## SbAl (space group I41/amd)
PBEsol results
remark: without LO-TO splitting
highest phonon wavenumber at q = 0 (without LO–TO splitting): 201 cm-1
experiment: SbAl (F-43m): highest zone-centre phonon = 319 cm⁻¹ (infrared reststrahlen reflectivity)

## WVC (space group Pmn2_1, #31)
PBEsol results
longitudinal sound speed in the polycrystalline material: 6.653 km s⁻¹
polycrystalline shear wave velocity: 3.740 km s⁻¹
Debye temperature (elastic): 550.0 K

## Al2CuIr (space group P4/mmm, #123)
PBEsol results
crystal density: 9.783 g/cm³
mean nearest-neighbour distance: 2.567 angstrom
cell length a: 2.965 angstrom
length of lattice vector c: 5.979 angstrom
mean bond length between the Ir site and its 8 nearest neighbours: 2.591 angstrom

## ordered Ge0.75Si0.25 (space group P-4m2, #115)
PBEsol results
atomic volume: 22 Å³/atom

## gray antimony (Sb), at 0.5 GPa
LDA results
atomic volume: 29 Å³/atom
experiment: Sb (R-3m) at ambient pressure: volume = 29.99 Å³/atom (78 K, diffraction)

## MoZrC2 (space group P-6m2, #187)
PW91 results
formation enthalpy: -0.5 eV per atom

## AuCu3-type Sn3Y (space group Pm-3m, #221)
PBE results
formation enthalpy: -0.4 eV per atom
experiment: formation enthalpy = -209.2 kJ/mol (calorimetry)

## ordered Cd0.5Mg0.5S0.5Se0.5 (space group P3m1, #156)
PBEsol results
atomic volume: 25 Å³/atom

## Hf2Pd (space group I4/mmm), +1% biaxial strain in the (001) plane
PBEsol results
cell length a: 3.292 angstrom
length of lattice vector c: 10.49 angstrom
crystal density: 13.53 g/cm³
mean nearest-neighbour distance: 2.857 angstrom
smallest first-neighbour distance of palladium: 2.857 angstrom
maximum distance from Pd to its first-shell neighbors: 2.857 angstrom
experiment: unstrained Hf2Pd (I4/mmm): a = 3.251, c = 11.061 Å (X-ray powder diffraction)

## TiP-type ZrAs, (0001)-plane biaxial strain: +2%, cell clamped out of plane
WC results
near-Fermi-level density of states (DOS, window half-width ≈ 0.2 eV): 0.337 states/eV per atom
strain energy: 12.96 meV/atom
average in-plane stress (σ_xx + σ_yy)/2 (tensile > 0): 5.030 GPa

## WC-type MoC, at 5 GPa
PET-OMAD-S (machine-learned potential) results
atomic volume: 10 Å³/atom

## PdPt3 (space group Pm-3m)
PBE results
Hill-averaged shear modulus G_H: 65.19 GPa
E_Hill: 178.8 GPa
frequency of the highest optical mode at Γ in the computed cell: 199.7 cm-1
mixing enthalpy (reference states: Pd and Pt, both in space group Fm-3m): -16.27 meV/atom
Poisson's ratio (Voigt–Reuss–Hill average): 0.371
longitudinal sound speed in the polycrystalline material: 4.152 km s⁻¹

## heazlewoodite (Ni3S2)
PBEsol results
bulk modulus K: 148 GPa

## rock-salt RbCl
PET-OMAD-S (machine-learned potential) results
remark: without LO-TO splitting
highest phonon wavenumber at q = 0 (without LO–TO splitting): 111 cm-1
experiment: RbCl (Fm-3m): highest zone-centre phonon = 118 cm⁻¹ (film, far-infrared transmission)

## HgTe (space group F-43m, #216)
SCAN results
atomic volume: 34 Å³/atom
experiment: volume = 33.50 Å³/atom (diffraction)

## cubic CoSe2 (space group Pa-3, #205)
PBEsol results
near-Fermi-level density of states (DOS, window half-width ≈ 0.4 eV): 0.716 states/eV per atom
Hill-averaged shear modulus G_H: 81.34 GPa
E_Hill: 201.8 GPa
C11: 268.5 GPa
C12: 60.11 GPa
C44: 68.86 GPa